First-principles data

Mn3Co3AsP2 in P-62m, +4.5% shear strain between [1-100] and [11-20] by r²SCAN → magnetization M 1.06 μB/atom
monoclinic Ag2CuSn in No. 6 by GGA-PBEsol → a 5.051 Å, unit cell dimension b 4.577 Å, c-axis lattice parameter 5.817 Å, density ρ 9.829 g/cm^3, mean nearest-neighbour distance 2.796 Å, cell angle beta (conventional cell) 90.25 degrees
trigonal ordered TiSe1.5Te0.5 in No. 156, +0.5% biaxial strain in the (0001) plane by DFT-LDA → cell volume per atom 22.2 Å³ per atom
orthorhombic InGaAlSb3 in No. 44, +1% uniaxial strain along [001] by PET-MAD-S 1.6 (machine-learned potential) → strain energy Es 0.415 meV atom⁻¹, uniaxial stress (tension positive) 0.436 GPa
In2Ga2AlAs5 in R3m, +1.2% shear strain between [11-20] and [1-100] by PET-MAD-S 1.6 (machine-learned potential) → strain energy Es 0.413 meV atom⁻¹, τ 0.432 GPa
1T-PdTe2 by rev-vdW-DF2 → cell volume per atom 24.7 Å³ per atom; vs experiment: volume = 23.90 Å³/atom (113 K, diffraction)
orthorhombic ordered Na0.5Li0.5GaSe2 in No. 20, +1.5% uniaxial strain along [010] by GGA-PBE → electron effective mass m* 0.26 m0
HgZnSe2 in P3m1, -1% biaxial strain in the (0001) plane by PET-MAD-S 1.6 (machine-learned potential) → cell volume per atom 25.7 Å³ per atom
monoclinic ordered Sn0.5Ge0.5S in No. 11, on the lattice of SnGeSe2 by DFT-LDA → directional harmonic mean hole mass ⟨1/mh*⟩⁻¹ 0.490 m0
NbWS4, 2D sheet, on the lattice of NbWSe4 by GGA-PBE → density of states within about 0.2 eV of the Fermi energy 0.376 states/eV per atom
tetragonal WPt3 in No. 139, -2.25% biaxial strain in the (001) plane by r²SCAN → cell volume per atom 14.9 Å³ per atom
monoclinic Fe2Co2Pd3Ni in No. 10 by EAM (force field) → frequency of the lowest Γ-point optical mode (negative values denote imaginary frequencies) 47.07 1/cm
RuNbN2 in P4/mmm, at 12 GPa by GGA-PBE (remark: without LO-TO splitting) → highest-frequency Γ mode without LO–TO splitting 496 1/cm
monoclinic Li2Nb4O11 in No. 12 by r2SCAN+D3(BJ) (remark: doubtful) → directional harmonic mean hole mass ⟨1/mh*⟩⁻¹ 2.375 m0
orthorhombic Hf2Nb3 in No. 69, -0.75% biaxial strain in the (100) plane by GGA-PBE → cell volume per atom 19.5 Å³ per atom
monoclinic W5Mo2C7 in No. 8, +2.4% uniaxial strain along [001] by PET-OMAD-S (machine-learned potential) → strain energy Es 10.39 meV atom⁻¹, uniaxial stress (tension positive) 13.44 GPa
monoclinic Cd6S3Se2Te in No. 8, +0.5% uniaxial strain along [100] by PET-OMat-S (machine-learned potential) → cell volume per atom 29.0 Å³ per atom
rhombohedral ordered Ga0.5Al0.5As0.25Sb0.75 in No. 160, -2.25% uniaxial strain along [0001], other dimensions held by PET-OMat-S (machine-learned potential) → frequency of the lowest Γ-point optical mode (negative values denote imaginary frequencies) 36.03 1/cm
trigonal ZrTa in No. 164 by optB86b-vdW → density of states within about 0.2 eV of the Fermi energy 1.547 states/eV per atom, avg. Fermi velocity vF 2.895 10⁵ m/s
ZrVC2 in P4/mmm by SevenNet-l3i5 (machine-learned potential) → frequency of the lowest Γ-point optical mode (negative values denote imaginary frequencies) -152.1 1/cm
TeSe5 in C2, +2.4% biaxial strain in the (001) plane by HSE06@PBE → calculated energy gap 0.89 eV
monoclinic YScAlN3 in No. 12 by optB88-vdW (remark: doubtful: it includes the strain energy of another functional's geometry) → formation enthalpy -1.92 eV/atom
Hg6SSe5 in R3 by r²SCAN → Voigt–Reuss–Hill shear modulus 13.30 GPa, VRH Young's modulus 36.65 GPa, single-crystal elastic constant C11 68.58 GPa, single-crystal elastic constant C12 44.19 GPa, single-crystal elastic constant C13 36.12 GPa, single-crystal elastic constant C33 81.07 GPa
rhombohedral Ba3W2O9 in No. 167, +2.25% shear strain between [1-100] and [0001] by DFT-LDA (remark: doubtful) → electron effective mass m* 2.42 m0
B2 CoAl by DFT-LDA → bulk modulus 211 GPa; vs experiment: bulk modulus = 162 GPa (CsCl type)
trigonal NbAlN2 in No. 156 by PET-OMat-S (machine-learned potential) → formation enthalpy -0.91 eV/atom
orthorhombic Cu2AlSb in No. 31 by PET-OMat-S (machine-learned potential) → cell volume per atom 16.9 Å³ per atom
tetragonal ordered PbS0.2Te0.8 in No. 139, at 1.5 GPa by SCAN → electron effective mass m* 0.19 m0
TlGaSSe, 2D sheet by r2SCAN+D4 (remark: doubtful) → electron affinity χ 4.42 eV
trigonal MoReS3Te in No. 156 by r2SCAN+rVV10 → magnetization M 0.12 μB/atom
YAlO3 perovskite by MACE-MPA-0 (machine-learned potential) → cell volume per atom 10.5 Å³ per atom; vs experiment: YAlO3 (P63/mmc): volume = 12.34 Å³/atom (diffraction)
orthorhombic AgBiAsI in No. 26 by GGA-PBE → density of states within about 0.4 eV of the Fermi energy 0.360 states/eV per atom